Calculated properties

TiCoAgAl (P4mm), -2.4% (001) biaxial strain
functional: MACE-MPA-0 (machine-learned potential)
volume: 14 Å³/atom

PdTe2, sheet, biaxial in-plane strain ε = -2%
functional: HSE06@PBE
theoretical band gap: 1.8 eV

Sc5N4P (C2/m), uniaxial [010] strain of -1.5%
functional: DFT (LDA)
theoretical band gap: 0.0 eV

Hf3P2S3 (P-62m)
functional: PET-MAD-S 1.6 (machine-learned potential)
remark: without LO-TO splitting
top optical phonon: 403 cm-1

GaPO4 (I-4)
functional: HSE06@PBE
theoretical smallest direct gap: 6.743 eV
measured: GaPO4 (P3121): band gap 7.1 eV

TiAl (P-6m2), +2% (0001) biaxial strain
functional: PET-OMat-S (machine-learned potential)
volume: 17 Å³/atom

RuCuAl4 (Cmmm), -1% (100) biaxial strain
functional: PET-MAD-S 1.6 (machine-learned potential)
volume: 14 Å³/atom

W4S3Se5 (P3m1), (0001) plane strained biaxially by +2%, remaining dimensions unchanged
functional: r²SCAN+D3(BJ)
mean distance to the nearest neighbour: 2.494 Å
shortest distance from S to its first shell of neighbours: 2.432 Å
longest distance from S to its first shell of neighbours: 2.441 Å